Computed values

CaSbO4 (P-1), Cl substituting for O (site 2 of 4), 1 in 16; GW (G0W0 from r2SCAN); calculated energy of the lowest unoccupied state relative to the highest occupied state: 2.082 eV
Ti8Al2CN5 (P-3m1), Zn substituting for Al, 16.7% Zn doping; DFT-PBEsol; D(E) averaged from about 0.4 eV below to about 0.4 eV above E_F: 0.376 states/eV per atom
Ca2ZnGa3Al4 (P-4m2), Cu substituting for Ga (4-fold site), on 1 of 12 sublattice sites; DFT (LDA) (remark: doubtful: it includes the strain energy of another functional's geometry); substitution energy: -0.13 eV
Hf2MoPtSi2 (Pmn21), V substituting for Hf (9-fold site), 1 in 8; DFT-r2SCAN; substitution energy: 1.34 eV
(010) PbSnS2 surface (C2/m), slab thickness = 16.4 Å; DFT-r2SCAN (remark: doubtful: the cells may differ in a second way, such as a distortion that only some of them made, so their differences needn't come from the stated change); surface energy: 0.15 J m-2
(100) FeIrPt6 surface (I4/mmm), slab thickness = 5.8 Å; HISS; D(E) averaged from about 0.2 eV below to about 0.2 eV above E_F: 0.472 states/eV per atom; spin polarization ratio near the Fermi energy: -31.47 %; largest single-site spin moment (m_max): 3.769 μ_B
In2GeTe (I-42d), (110) surface, 6.8 Å film; DFT-PBEsol; calculated direct gap E_g,dir: 0.497 eV
(110) Cu2Al5 surface (I4/mmm), slab thickness = 9.9 Å; DFT-PBEsol; D(E) averaged from about 0.2 eV below to about 0.2 eV above E_F: 0.419 states/eV per atom
MgPb2S2Se (P3m1), neutral vacancy on the S sublattice (next to 6 Pb), 24 atoms per supercell; DFT-HSE06; mean outward NN displacement Δr around the defect: -0.080 Å; maximum host-atom displacement: 0.115 Å
WMo3P6SbAs (Cm); DFT (LDA); D(E) averaged from about 0.4 eV below to about 0.4 eV above E_F: 0.227 states/eV per atom
Hf3ZrCo4 (R-3m), neutral vacancy on the Hf sublattice (site 2 of 2), 32 atoms per supercell; r2SCAN+rVV10; D(E) averaged from about 0.4 eV below to about 0.4 eV above E_F: 0.424 states/eV per atom; spin polarization ratio near the Fermi energy: 58.33 %; cell spin magnetic moment: 12.99 μ_B; largest single-site spin moment (m_max): 1.421 μ_B
ZrPt6Al (P4/mmm), neutral Pt-on-Zr antisite, 32 atoms per supercell; optPBE-vdW; D(E) averaged from about 0.4 eV below to about 0.4 eV above E_F: 0.681 states/eV per atom
HfPd2Cu (Pmmn), Zr substituting for Hf, on 1 of 8 sublattice sites; DFT-r2SCAN; D(E) averaged from about 0.4 eV below to about 0.4 eV above E_F: 0.391 states/eV per atom
Cu2ZnSnS4 (C2); DFT-r2SCAN; mean atomic volume: 19.8 Å³/atom; vs measured: Cu2ZnSnS4 (I-4): volume 20.02 Å³/atom (293 K, diffraction)
Sn2GeSi2 (P1), Al substituting for Si (site 2 of 4), on 1 of 12 sublattice sites; SevenNet-l3i5+D3(BJ) (machine-learned potential); substitution energy: 0.09 eV
NaMnO4 (P21/c), Fe substituting for Mn, on 1 of 4 sublattice sites; DFT-r2SCAN; cell spin magnetic moment: 1 μ_B; largest single-site spin moment (m_max): 0.681 μ_B